Calculations on Ir$_2$CoAl$_4$ (space group R-3m) with r²SCAN yield an a-axis length of 4.161 Å, a lattice constant c of 19.98 Å, a ρ$_{calc}$ of 9.168 g/cm³, an avg. NN distance r$_{NN}$ of 2.503 Å and a shortest interatomic distance of 2.480 Å.
Calculations on ThCu2P2 (space group P-3m1) with HSE yield an a-axis length of 4.033 Å, a lattice constant c of 6.473 Å, a ρ$_{calc}$ of 7.670 g/cm³, an avg. NN distance r$_{NN}$ of 2.505 Å and a shortest interatomic distance of 2.410 Å. Experimentally, ThCu2P2 (P-3m1) has a = 4.028, c = 6.469 Å (diffraction).
Calculations on ZrSnS$_3$Se (space group Cm) with r2SCAN+D3(BJ) yield an a-axis length of 13.46 Å, a b lattice parameter of 3.696 Å and a lattice constant c of 6.490 Å.
Calculations on Te substituting for Se in cinnabar-type HgSe (space group P3221) (1 in 12) with HSE06+D3 yield an a-axis length of 4.418 Å, a lattice constant c of 9.844 Å, a ⟨d$_{NN}$⟩ (dopant site, 2-fold coordination) of 2.664 Å and a ΔV/V (per-atom volumes) of 1.580 %.
With HSE, we obtain for MgCdSSe (space group Pm) an a-axis length of 5.897 Å, a b lattice parameter of 4.181 Å, a lattice constant c of 8.360 Å, a ρ$_{calc}$ of 3.992 g/cm³, an avg. NN distance r$_{NN}$ of 2.507 Å and a β (conventional cell) of 90.22 degrees.
With r²SCAN, we obtain for Ni$_5$Sn (space group R32) an a-axis length of 4.426 Å and a lattice constant c of 12.66 Å.
Calculations on an In atom occupying a Sn lattice site (In$_{Sn}$) (site 2 of 4) in Sn$_4$SiGe$_5$ (space group Cm) (1 in 12) with r²SCAN yield an a-axis length of 14.13 Å, a b lattice parameter of 4.193 Å, a lattice constant c of 10.48 Å, a ⟨d$_{NN}$⟩ (dopant site, 4-fold coordination) of 2.620 Å and a ΔV/V (per-atom volumes) of -0.234 %.
Calculations on Ca4MgS5 (space group Immm) with r²SCAN yield an a-axis length of 3.953 Å, a b lattice parameter of 5.643 Å and a lattice constant c of 19.81 Å.